DFT results

At the GGA-PBE level, CaCoCl5 (space group C2/c) shows a highest spin magnetic moment among all atomic sites of 0.649 Bohr magnetons. At the r²SCAN level, Sr3MnAlO6 (space group C2/c) shows a highest spin magnetic moment among all atomic sites of 3.650 Bohr magnetons. According to GGA-PBE, MnP2FeO6 (space group R3) (-1.5% biaxial strain in the (0001) plane) has a highest spin magnetic moment among all atomic sites of 3.896 Bohr magnetons, a strain energy Es of 2.036 meV atom⁻¹ and an avg. in-plane stress (+ = tension) of -1.382 GPa. According to GGA-PBEsol, Cs6NiCdO2 (space group P-6m2) (-1.5% biaxial strain in the (10-10) plane, other dimensions held) has a highest spin magnetic moment among all atomic sites of 1.028 Bohr magnetons. According to PBE+U, LiCuVF6 (space group P321) has a highest spin magnetic moment among all atomic sites of 1.750 Bohr magnetons. At the PBE+U level, Ba2CaMn3O6 (space group Fmmm) shows a highest spin magnetic moment among all atomic sites of 4.450 Bohr magnetons. At the GGA-PBE level, ScBi2FeO6 (space group R3) (+1.5% uniaxial strain along [0001]) (remark: not the ground state) shows a highest spin magnetic moment among all atomic sites of 4.138 Bohr magnetons. According to GGA-PBE, TaNb2Ni9 (space group P6_3mc) has a highest spin magnetic moment among all atomic sites of 0.000 Bohr magnetons. At the GGA-PBEsol level, BaMnSb2 (space group I4/mmm) shows a highest spin magnetic moment among all atomic sites of 3.617 Bohr magnetons. When it is measured, the ordered moment is 3.95 μB (for Mn, at 4 K, by neutron diffraction, on a single crystal). According to SCAN, MnS (space group P6_3/mmc) (-2.4% uniaxial strain along [11-20], other dimensions held) has a highest spin magnetic moment among all atomic sites of 4.188 Bohr magnetons. As measured, unstrained MnS (α, Fm-3m) has an ordered moment of 5 μB (for Mn, low temperature, neutron diffraction). At the DFT-LDA level, TaRuO4 (space group P2_1/c) shows a highest spin magnetic moment among all atomic sites of 0.000 Bohr magnetons. At the GGA-PBE level, La2NiSnO6 (space group P2_1/c) (+1% biaxial strain in the (001) plane) shows a highest spin magnetic moment among all atomic sites of 1.549 Bohr magnetons, a strain energy Es of 1.720 meV atom⁻¹ and an avg. in-plane stress (+ = tension) of 2.067 GPa. At the GGA-PBEsol level, Mg3FeSi2O8 (space group Pmc2_1) (+2% biaxial strain in the (001) plane, other dimensions held) shows a highest spin magnetic moment among all atomic sites of 3.580 Bohr magnetons, a strain energy Es of 8.119 meV atom⁻¹ and an avg. in-plane stress (+ = tension) of 6.371 GPa. At the PBE+D3(BJ) level, V2Sn2S7Se (space group P3m1) shows a highest spin magnetic moment among all atomic sites of 1.101 Bohr magnetons. According to GGA-PBEsol, spinel HgCr2S4 has a highest spin magnetic moment among all atomic sites of 2.727 Bohr magnetons. Measurements on HgCr2S4 (Fd-3m) find an ordered moment of 2.71 μB (for Cr, 4.2 K). According to GGA-PBE, K3CrF7 (space group P4/mbm) (spins alternating (100) planes) has a highest spin magnetic moment among all atomic sites of 1.876 Bohr magnetons and an energy difference ΔE relative to the ferromagnetically initialised solution of -0.14 meV per Cr atom. At the r²SCAN level, BaMnO3 (space group R3m) (+3% biaxial strain in the (0001) plane) shows a highest spin magnetic moment among all atomic sites of 2.775 Bohr magnetons, a strain energy Es of 17.84 meV atom⁻¹ and an avg. in-plane stress (+ = tension) of 7.329 GPa. In experiments on unstrained BaMnO3 (hexagonal, P63/mmc), the ordered moment is 3 μB (for Mn, 1.8 K). According to GGA-PBEsol, NiZrF6 (space group Fm-3m) has a highest spin magnetic moment among all atomic sites of 1.695 Bohr magnetons. At the RPBE level, a sheet of CrBr3 shows a highest spin magnetic moment among all atomic sites of 3.177 Bohr magnetons. According to r²SCAN, LiCo2O4 (space group Imma) has a highest spin magnetic moment among all atomic sites of 2.759 Bohr magnetons. According to GGA-PBEsol, Nb3Co3Ge2Si (space group P-62m) (remark: doubtful) has a highest spin magnetic moment among all atomic sites of 0.414 Bohr magnetons. According to BLYP, NiWO4 (space group P2/c) (-2.4% uniaxial strain along [100]) has a highest spin magnetic moment among all atomic sites of 1.548 Bohr magnetons. Measurements on NiWO4 (P2/c) find an ordered moment of 2.25 μB (for Ni, by neutron diffraction, on a single crystal). At the r2SCAN+rVV10 level, Re2S4Cl5 (space group P1) shows a highest spin magnetic moment among all atomic sites of 0.868 Bohr magnetons. At the PBE+U level, CaNiF5 (space group C2/c) shows a highest spin magnetic moment among all atomic sites of 2.330 Bohr magnetons.